HSE06 gives Li4NiWO6 (C2) a calculated band gap of 4.0 eV.
HSE06 gives Ag7RhF12 (silver rhodium fluoride) (R-3) a calculated band gap of 0.0 eV.
HSE06 predicts that C10H2F4O2S (P-1) has a calculated band gap of 4.2 eV.
HSE06 predicts that C19H20O4 (P1) has a calculated band gap of 5.0 eV.
r2SCAN+rVV10 predicts that Tl2AcNpSe4 (thallium actinium neptunium selenide) (P2/m) has a calculated band gap of 1.3 eV.
HSE06 predicts that Cs2Li2TiO4 (P-1) has a calculated band gap of 5.6 eV.
HSE06 predicts that ordered V3In0.5Ga0.5 (Pm-3) has a calculated band gap of 0.0 eV.
r2SCAN gives La2Pd6P3 (lanthanum palladium phosphide) (P-62m) a calculated band gap of 0.0 eV.
HSE06 gives LaYMo2O8 (lanthanum yttrium molybdenum oxide) (I-4) a calculated band gap of 1.7 eV.
HSE06 predicts that Ba2LaNbO6 (C2/m) has a calculated band gap of 4.6 eV.
r2SCAN+rVV10 gives La8As3P3N (R-3m) a calculated band gap of 0.0 eV.
HSE06 predicts that C28H34CoN4O12 (P-1) has a calculated band gap of 3.6 eV.
HSE06 predicts that NbPt2Se3 (P21/m) has a calculated band gap of 0.0 eV.
r2SCAN gives VNi9Si2 (vanadium nickel silicide) (P4/mmm) a calculated band gap of 0.0 eV.
GW (G0W0 from r2SCAN) predicts that ordered Hf0.25Zr0.75S2 (R-3m) has a calculated band gap of 1.9 eV.
HSE06 predicts that CdWF6 (cadmium tungsten fluoride) (C2/m) has a calculated band gap of 2.1 eV.
HSE06 predicts that Al2AmTe4 (aluminum americium telluride) (P4/nbm) has a calculated band gap of 1.1 eV.
GW (G0W0 from r2SCAN) gives zircon-type VBiO4 a calculated band gap of 4.2 eV.
r2SCAN+rVV10 predicts that Sm2Nd2NICl4 (C2/m) (remark: 4f levels left out) has a calculated band gap of 0.0 eV.
r2SCAN+rVV10 predicts that C16H12N2S2 (P21/m) has a calculated band gap of 1.9 eV.
HSE06 gives CsSbAs2O8 (P-3) a calculated band gap of 4.4 eV.
As measured, AgAlS2 (I-42d) has a band gap of 3.13 eV (single crystal, room-temperature gap). HSE06 gives AgAlS2 (silver aluminum sulfide) (R3m) a calculated band gap of 2.7 eV.
HSE06 gives Ag5SbS4Br2 (Amm2) a calculated band gap of 1.7 eV.
HSE06 gives Ac3Cu2GaO9 (actinium copper gallium oxide) (P-3m1) a calculated band gap of 1.6 eV.